First-principles data

crystal  symmetry  case  functional  remark  work function Φ [eV]  observed
tin oxide (SnO)  -  Sb_{Sn} defect in a sheet, 25% Sb-doped  MS2  doubtful  2.9  -
ScTe2Sb3Se(11-20) surface  R3m, rhombohedral  4.2 Å thick film  r2SCAN+D3(BJ)-ATM  -  4.6  -
Be  P63/mmc  (11-20) surface, 6.8 Å film  PBE  -  4.0  Be (P63/mmc): work function 4.98 eV
intermetallic AgAl(11-20) surface  R-3m, rhombohedral  8.9 Å thick film  PBE  -  4.4  -